At the PBEsol level, Sc2AlF9 (P-3m1) (-0.8% isotropic strain within the (0001) plane) shows a volume of 14.5 Å³ per atom.
At the r²SCAN level, MgGeS3 (R-3) shows a volume of 19.0 Å³ per atom.
According to r²SCAN, CaCu2O4 (I41/a) has a volume of 10.9 Å³ per atom.
At the BLYP level, BaCa2MgSi2O8 (P-3) shows a volume of 13.1 Å³ per atom. In experiments on it, the volume is 12.38 Å³/atom (diffraction).